DFT results

cubic Al3 O4 in #227 was studied in PBEsol, where its formation energy from the elements equals -2.6 eV/atom.

Within r2SCAN, an atomically thin sheet of S1 Te1 W1 (remark: doubtful) is found to have an E$_{vac}$ − E$_{CBM}$ of 3.1 eV.

matlockite-type BaFCl in P4/nmm was studied in PBE, where its lowest q = 0 optical phonon frequency ν$_{opt}$ (minus sign if imaginary) equals 76.92 cm-1.

hexagonal Pt1 Ru9 in #187 (under 1.5 GPa) was studied in PBEsol, where its average DOS within approximately ±0.2 eV of the Fermi level equals 0.846 states/eV per atom.

Within SCAN, tetragonal C3 Pb1 in #115 is found to have a V/N of 12 Å3/atom.

Within PBE, orthorhombic B2 C1 Ge1 Pb1 in #46 (remark: doubtful: it includes the strain energy of another functional's geometry) is found to have a formation energy from the elements of 0.6 eV/atom.

rock-salt ZnO in #225 was studied in PBEsol, where its a equals 4.274 angstrom, its crystallographic density D$_x$ equals 6.923 g/cm³ and its average nearest-neighbour interatomic distance equals 2.137 angstrom. As measured, ZnO (Fm-3m) has a = 4.28 Å (rock salt, high-pressure allotrope) and a density of 6.91 g/cm³ (rock salt).

rhombohedral Al2 Ba1 O6 Sn1 in #155 (under 4 GPa) was studied in PBE, where its a equals 5.355 angstrom, its c-axis lattice parameter equals 13.39 angstrom, its crystallographic density D$_x$ equals 6.080 g/cm³, its average nearest-neighbour interatomic distance equals 2.003 angstrom and its average Sn-site bond length (3 nearest neighbors) equals 2.069 angstrom.

gamma-WO$_3$ was studied in PBE (remark: doubtful: it includes the strain energy of another functional's geometry), where its formation energy from the elements equals -2.2 eV/atom. Measurements on it find a formation enthalpy of -201.45 kcal/mol (298 K, yellow form).

trigonal Ga1 In1 N1 Sb1 in #156 (under 0.5 GPa) was studied in r2SCAN, where its calculated electronic band gap equals 0.0 eV.

Ti5C2N3 in R-3m (on the lattice of Zr5C2N3) was studied in LDA, where its average DOS within approximately ±0.2 eV of the Fermi level equals 0.467 states/eV per atom.

Within PBE, monoclinic ordered Ge$_{0.75}$Si$_{0.25}$ in #8 (+4.5% shear, axes [001] and [010]) is found to have an average nearest-neighbour interatomic distance of 2.427 angstrom, a shortest center-to-vertex distance in the Si coordination polyhedron of 2.382 angstrom and a longest Si bond length in the first coordination shell of 2.465 angstrom.

Within PET-OMat-S (machine-learned potential), Pt3PdGeSi3 in Pm is found to have a V/N of 16 Å3/atom.

Within TPSS, Sr2TiHfO6 in P4/mmm is found to have a formation energy from the elements of -3.3 eV/atom.

Within SevenNet-l3i5 (machine-learned potential), BaPbZrNbO6 in F-43m is found to have a V/N of 15 Å3/atom.

tetragonal Ti1 W2 in #139 was studied in PET-OMAD-S (machine-learned potential), where its V/N equals 16 Å3/atom.

tetragonal Mg1 O3 Sn2 in #129 was studied in rev-vdW-DF2, where its crystallographic density D$_x$ equals 4.863 g/cm³, its average nearest-neighbour interatomic distance equals 2.165 angstrom, its a equals 3.916 angstrom, its c-axis lattice parameter equals 13.80 angstrom and its average Mg-site bond length (4 nearest neighbors) equals 1.965 angstrom.

Within r2SCAN, hexagonal Cl1 In1 Li1 P1 in #187 is found to have an average DOS within approximately ±0.2 eV of the Fermi level of 0.706 states/eV per atom and a Fermi velocity averaged over the Fermi surface of 2.299 10⁵ m/s.

ordered WVS₁.₅Se₂.₅ in Pm was studied in PBE+D3(BJ) (remark: doubtful), where its average DOS within approximately ±0.4 eV of the Fermi level equals 0.487 states/eV per atom.

Ga2B2N3As in Pmm2 (at 4 GPa) was studied in HSE06@PBE, where its calculated smallest direct gap equals 1.231 eV.

Within PBE, trigonal ordered Ga$_{0.5}$Al$_{0.5}$As$_{0.5}$Sb$_{0.5}$ in #156 (uniaxial strain ∥ [0001]: -0.8%) is found to have a V/N of 27 Å3/atom.

Within LDA, FeB-type HfSi (uniaxial strain ∥ [100]: +2%) is found to have an average DOS within approximately ±0.2 eV of the Fermi level of 0.243 states/eV per atom.

Within MACE-MPA-0 (machine-learned potential), Co3Al4 in Cm is found to have a V/N of 13 Å3/atom.

Within PET-OMat-S (machine-learned potential), monoclinic ordered Hf$_{0.5}$Ti$_{0.5}$Ge$_{0.5}$Si$_{1.5}$ in #5 (+4.5% shear, axes [001] and [010]) is found to have a strain energy E$_s$ of 6.951 meV atom⁻¹ and a τ of 3.156 GPa.

tetragonal Gd1 La1 O8 V2 in #119 was studied in MACE-MPA-0 (machine-learned potential), where its lowest q = 0 optical phonon frequency ν$_{opt}$ (minus sign if imaginary) equals 104.4 cm-1.

monoclinic Co2 Ge2 Pd4 Si1 in #6 was studied in PET-OMat-S (machine-learned potential), where its V/N equals 14 Å3/atom.

Within PBE, SnSi3C2Ge2 in Cm (-1% uniaxial strain along [001]) is found to have an average DOS within approximately ±0.2 eV of the Fermi level of 0.088 states/eV per atom.

Within PBEsol, Co in Fm-3m is found to have a V/N of 10 Å3/atom. In the lab, Co (Fm-3m) shows a volume of 11.13 Å³/atom (diffraction).

Within rev-vdW-DF2, 3R-WS$_2$ in #160 (+2% equibiaxial strain in (10$\bar{1}$0), other strain components zero) is found to have a strain energy E$_s$ of 6.317 meV atom⁻¹ and a direction-averaged in-plane stress σ$_{ip}$ (positive for tension) of 2.812 GPa.

CuAlI3Br in Cm (at 0.5 GPa) was studied in LDA, where its reciprocal of the direction-averaged inverse hole effective mass equals 0.767 m_e.

Within PBE, tetragonal ordered Mg$_{0.5}$Cd$_{0.5}$Te in #122 (+3% strain along [001], no Poisson relaxation) is found to have a calculated electronic band gap of 1.3 eV.

Ge3HfTi2O9 in P4/mmm was studied in PBE, where its V/N equals 12 Å3/atom.